DFT results

Compound; Space group; Case; experiment; Functional; Remark; Computed VBM–CBM gap [eV]
chromium monogermanide (CrGe); P6/mmm; (10-10) facet, 18.6 Å film; -; HISS; -; 0.00
Ti₃Br₂Cl₄; P1; -; -; rev-vdW-DF2; doubtful: it relaxed to a cell whose proportions differ from the given one's by over 8%; 0.70
Hf₂S₃; -; (010)-oriented film, about 11 Å thick, with Te for the outermost S; -; HSE06; -; 0.00
MnAu₈Cu₂; C2/m; (110) facet, 7.7 Å film; -; HSE06; -; 0.00
Ag₂Au₂GeSb₃; P4/mmm; -; -; r2SCAN; -; 0.00
Lu₂Zr₂O₇; C2/m; (110) facet, 10.9 Å film; -; HSE06; -; 5.00
FeIr₅; Cm; -; -; PBEsol; -; 0.00
MgPtAs; F-43m; (110) facet, 12.8 Å film; -; HSE06; -; 0.00
NaTaN₂; I-42d; -; -; LDA; -; 2.67
ordered Cd₀.₅Hg₀.₅Se₀.₅Te₀.₅; R3m; (11-20) facet, 4.5 Å film; -; HSEsol; -; 2.20
DyAl₃; Pm-3m; -; -; PBEsol+U; -; 0.00
NiBiSe; -; (001)-oriented film, about 9 Å thick, with As for the outermost Bi; -; LDA; -; 0.00
Mo₂NiPd₁₁Zn₂; I4/mmm; -; -; BEEF-vdW; -; 0.00
BaMnPtO₆; P312; (11-20) facet, 10.2 Å film; -; HSE06; -; 1.24
InAl₂P₂As; Cm; -; -; r2SCAN; -; 1.84
ordered Mg₀.₅Cd₀.₅Te; Cm; -; -; sX-LDA; -; 1.90
Fe₉Se₈; Fm-3m; -; -; SOGGA; doubtful; 0.00
Ba₂CaCu₂ZnO₆; P4/mmm; (101) facet, 3.7 Å film; -; HSE06; -; 0.00
ordered InSe₀.₅S₀.₅; P2/m; (100) facet, 9.3 Å film; -; HSE06; -; 0.00
ZnPS₃; P-1; free-standing 2D crystal, 1 layer; bulk ZnPS3 (C2/m): band gap = 3.5 eV; HISS; -; 4.81
FrAu3Se2; C2/m; -; -; HSE06; -; 2.87
RuCuAl₂; Fm-3m; -; -; r²SCAN+SOC; -; 0.00
Ca₂Pd; P-62m; (10-10) facet, 20.5 Å film; -; HSE03+SOC; -; 0.00
Ag₂Cu₃Al; P2/m; -; -; HSE12; -; 0.00